{"formula": "LaVO4", "sg": "P21/c", "case": "Hf substituting for V, 1 in 4", "xc": "HSE06 hybrid DFT", "calculated widest gap near the Fermi level [eV]": 2.583, "calculated gap between filled and empty levels [eV]": 2.234, "net spin moment of the cell [μB]": 1, "largest spin moment on one atom [μB]": 0.768, "measured": "undoped LaVO4 (monoclinic monazite, P21/c): band gap 3.5 eV (powder)"}
{"formula": "Na₂AgSbBr₆", "sg": "No. 146", "xc": "r2SCAN50", "calculated widest gap near the Fermi level [eV]": 5.083, "calculated gap between filled and empty levels [eV]": 5.083}
{"formula": "InGaAl₄As₆", "sg": "No. 8", "case": "neutral As monovacancy (site 6 of 6), 36-atom cell", "xc": "HSE06 hybrid DFT", "calculated widest gap near the Fermi level [eV]": 0.967, "calculated gap between filled and empty levels [eV]": 0.000}
{"formula": "SrMg2I6", "case": "Cl substituting for I (next to 2 Mg and 1 Sr) in a sheet, 1 in 18", "xc": "HSE06 hybrid DFT", "calculated widest gap near the Fermi level [eV]": 4.561, "calculated gap between filled and empty levels [eV]": 4.561}